Computed values

We ran DFT-PBEsol on ordered Sn0.5Ge0.5O2 in Pnc2, no. 30 (remark: doubtful) and found that its hole mass (harmonic mean over directions) is 2.106 m_e.
When a sheet of TiSn3S8 is calculated with DFT-r2SCAN, the hole mass (harmonic mean over directions) is 0.347 m_e.
When NaCu3O2 in R-3m, no. 166 is calculated with DFT-PBEsol, the hole mass (harmonic mean over directions) is 0.784 m_e.
We ran vdW-DF-cx on monoclinic indium(II) selenide and found that its hole mass (harmonic mean over directions) is 0.234 m_e. In experiments on InSe (gamma-rhombohedral, R3m), the hole mass is 0.17 m_e (along c, quoted measured value from earlier work).